DFT results

KGeO6I [#149], +2.4% axial strain in the [1-100] direction
functional: PBEsol
cell volume per atom: 14.9 Å³ per atom

HfCr2N [P4/nmm], on the lattice of HfV2N
functional: HSE06
calculated bandgap energy: 0.00 eV

tungsten hemiboride [#140]
functional: PBEsol
a: 5.536 Å
cell parameter along the c axis: 4.751 Å
calculated density: 17.27 g/cm3
mean distance to the closest neighbouring atom: 2.374 Å
expt.: a = 5.56, c = 4.74 Å (CuAl2 type (C16)), density = 17.09 g/cm³ (tetragonal, theoretical density)

CdZn4Se5 [#160], constrained to the CdZn4S5 lattice
functional: TPSSh
calculated minimum direct band gap: 2.146 eV
expt.: Cd0.2Zn0.8Se (alloy, zincblende, F-43m): band gap = 2.37 eV (film, 300 K, spectroscopic ellipsometry)

3R-tungsten(IV) sulfide [#160]
functional: TM
calculated minimum direct band gap: 1.873 eV
expt.: smallest direct gap = 2.06 eV (3R, 77 K, A exciton transition energy, exciton binding not added)

ZnMoN2 [P63mc], +3% biaxial strain in the (10-10) plane, other dimensions held
functional: HSE06
remark: doubtful
calculated minimum direct band gap: 1.684 eV

Al4C2SSe [I-4]
functional: r²SCAN
remark: without LO-TO splitting
highest-frequency Γ mode without LO–TO splitting: 764 cm⁻¹

Ba2SrCa [#216]
functional: AM05+SOC
formation enthalpy: 0.02 eV per atom

hexagonal perovskite barium nickel trioxide
functional: LAK
remark: doubtful: it includes the strain energy of another functional's geometry
formation enthalpy: -2.05 eV per atom

GaAl5P5As [Cm], -1% biaxial strain in the (001) plane
functional: GFN1-xTB (tight binding)
E(ε) − E(0): 1.951 meV per atom
mean biaxial stress (tension positive): -1.466 GPa

Ti2MoPd [#123]
functional: PBEsol
electrical resistivity at 300 K: 21.4 micro-ohm cm

CsAcTe2 [#166]
functional: r²SCAN
average ε_∞: 5.004
isotropically averaged refractive index n(λ → ∞): 2.237
signed birefringence (n_ε − n_ω): -0.221

Cd3Sn [#221]
functional: HISS
remark: doubtful
electronic density of states near the Fermi level (within about 0.2 eV): 0.405 states/eV per atom
average band velocity magnitude at E_F: 11.68 10⁵ m/s

SrPdCu2 [#166]
functional: r2SCAN+SOC
average band velocity magnitude at E_F: 6.724 10⁵ m/s

MgVGe [#129]
functional: r2SCAN+SOC
cell volume per atom: 16.6 Å³ per atom

CsInS2 [#119]
functional: SG4
formation enthalpy: -0.87 eV per atom

Zr2S4Br3Cl [#1]
functional: LDA
formation enthalpy: -1.64 eV per atom

YSbO3 [#160]
functional: MACE-MPA-0 (machine-learned potential)
cell volume per atom: 18.4 Å³ per atom

Y4RuCu3 [#123]
functional: r²SCAN
cell volume per atom: 20.5 Å³ per atom

PbZn3Se2Te2 [#6]
functional: r²SCAN
lowest optical phonon frequency at Γ (imaginary shown as negative): 33.11 cm⁻¹

YPt5 [#216]
functional: BLYP
electronic density of states near the Fermi level (within about 0.2 eV): 0.978 states/eV per atom

MnAl [Cmcm]
functional: r²SCAN
remark: without LO-TO splitting
highest-frequency Γ mode without LO–TO splitting: 413 cm⁻¹

RbLiO2 [#194]
functional: r²SCAN
directionally averaged hole effective mass (harmonic mean): 1.772 m_e

SnSi3 [Pmmn], -2.25% biaxial strain in the (010) plane
functional: B1WC
E(ε) − E(0): 13.43 meV per atom
mean biaxial stress (tension positive): -4.111 GPa

Cd4Cl3FAt4 [#121]
functional: r2SCAN+rVV10+SOC
remark: doubtful: the gap is so narrow that the bands may be inverted
effective mass of electrons: 0.13 m_e

ZrWSSe3 [#156]
functional: rVV10
bulk modulus B_0: 46 GPa

W2SeS2Te [#8], -0.5% axial strain in the [001] direction
functional: r2SCAN+rVV10
a: 27.20 Å
unit cell dimension b: 3.290 Å
cell parameter along the c axis: 5.636 Å
calculated density: 8.555 g/cm3
mean distance to the closest neighbouring atom: 2.475 Å
minimum first-shell coordination distance d_min of W: 2.384 Å

Rb2LiIrI4Br2 [#12]
functional: PBEsol
average ε_∞: 4.226
isotropically averaged refractive index n(λ → ∞): 2.056

Hf3VCN3 [#47], constrained to the Hf3TiCN3 lattice
functional: PBEsol
remark: doubtful
electronic density of states near the Fermi level (within about 0.2 eV): 0.407 states/eV per atom
largest atomic spin magnetic moment: 1.427 Bohr magnetons

InGa3AsSb3 [#8], at p = 1.5 GPa
functional: HSE06
electronic density of states near the Fermi level (within about 0.2 eV): 0.342 states/eV per atom

NaRuO3 [#11]
functional: optPBE-vdW
magnetic moment: 0.20 Bohr magnetons per atom

YCu3P2 [#164]
functional: HSE06
C33: 168.7 GPa
C44: 38.78 GPa
Poisson's ratio (Hill): 0.347
v_L (polycrystal): 5.139 km/s
aggregate shear-wave velocity V_S: 2.486 km/s
Debye temperature Θ_D from the average sound velocity: 336.6 K